Zn2Al2S5 (P21) / QSGW / calculated bandgap: 5.44 eV
CsSbO3 (R-3) / DFT-HSE06 / calculated bandgap: 4.39 eV
WSb14O24 (P1) / r2SCANh / calculated bandgap: 3.94 eV
NbAu (P4/nmm) / DFT-r2SCAN / calculated bandgap: 0.00 eV
MgIrBr6 (C2) / DFT-HSE06 / calculated bandgap: 0.45 eV
HfO2 (P42/nmc) / DD-r2SCANH with spin-orbit coupling / calculated bandgap: 7.15 eV; vs expt.: HfO2 (monoclinic, P21/c): band gap 5.7 eV
gallium arsenide / DFT-HSE06 / calculated bandgap: 1.34 eV; vs expt.: band gap 1.42 eV (sphalerite, 298 K)
Er2Mo2C3 (C2/m) / DFT-r2SCAN (remark: 4f levels left out) / calculated bandgap: 0.00 eV
zinc-blende CdS (F-43m) / DFT-HSE06 / calculated bandgap: 2.10 eV; vs expt.: band gap 2.5 eV
Zn2CoSiO5 (C2/m) / r2SCAN+U / calculated bandgap: 2.56 eV
SrP (P-62m) / DFT-HSE06 / calculated bandgap: 1.14 eV
Zn2Sn2SbP3 (C2) / G0W0 with spin-orbit coupling / calculated bandgap: 1.01 eV